EAM (force field) gives Pt3Au5 (Cmmm) (remark: doubtful: it relaxed to a cell whose proportions differ from the given one's by over 8%) a GH of 32.60 GPa, an E_Hill of 92.72 GPa, a Poisson's ratio (Voigt–Reuss–Hill average) of 0.422, a polycrystalline longitudinal sound velocity of 3.470 km s⁻¹, a shear sound speed (polycrystalline) of 1.273 km s⁻¹ and a θD^el of 170.1 K.
PET-OMat-S (machine-learned potential) predicts that cubic KOsO3 has a GH of 94.51 GPa, an E_Hill of 241.7 GPa, a C11 of 330.9 GPa, a C12 of 107.5 GPa, a C44 of 84.53 GPa and a Poisson's ratio (Voigt–Reuss–Hill average) of 0.279.
SevenNet-0 (machine-learned potential) gives Rb2CaF2I2 (I4/mmm) a GH of 9.06 GPa, an E_Hill of 22.97 GPa, a C11 of 37.55 GPa, a C12 of 22.72 GPa, a C13 of 7.65 GPa and a C33 of 16.94 GPa.
PET-OMat-S (machine-learned potential) gives Ag2CdGeS3Se (Cm) a GH of 16.09 GPa, an E_Hill of 43.68 GPa, a Poisson's ratio (Voigt–Reuss–Hill average) of 0.357, a polycrystalline longitudinal sound velocity of 3.851 km s⁻¹, a shear sound speed (polycrystalline) of 1.815 km s⁻¹ and a θD^el of 209.4 K.
PET-OMat-S (machine-learned potential) predicts that Fe7Co2Al3 (C2/m) has a GH of 72.67 GPa, an E_Hill of 190.2 GPa, a Poisson's ratio (Voigt–Reuss–Hill average) of 0.309, a polycrystalline longitudinal sound velocity of 6.114 km s⁻¹, a shear sound speed (polycrystalline) of 3.215 km s⁻¹ and a θD^el of 472.7 K.
When CuCl (F-43m) is measured, the shear modulus is 8.78 GPa (zincblende, Hill average from single-crystal stiffnesses, ultrasonic pulse), the Young's modulus is 24.8 GPa, the C11 is 45.4 GPa (cubic, single crystal, 298 K), the C12 is 36.3 GPa (cubic, single crystal, 298 K) and the C44 is 13.6 GPa (single crystal, 300 K). PBEsol predicts that zinc-blende copper(I) chloride has a GH of 10.23 GPa, an E_Hill of 29.09 GPa, a C11 of 70.52 GPa, a C12 of 58.74 GPa and a C44 of 14.80 GPa.
MACE-MPA-0 (machine-learned potential) predicts that CdAlNO (Pmc21) has a GH of 47.50 GPa, an E_Hill of 126.5 GPa, a Poisson's ratio (Voigt–Reuss–Hill average) of 0.331, a polycrystalline longitudinal sound velocity of 5.916 km s⁻¹, a shear sound speed (polycrystalline) of 2.972 km s⁻¹ and a θD^el of 421.2 K.
PET-MAD-S 1.6+D3(BJ) (machine-learned potential) gives RaSnH6 (R-3) a GH of 15.41 GPa, an E_Hill of 38.99 GPa, a C11 of 55.70 GPa, a C12 of 6.88 GPa, a C13 of 7.40 GPa and a C33 of 103.7 GPa.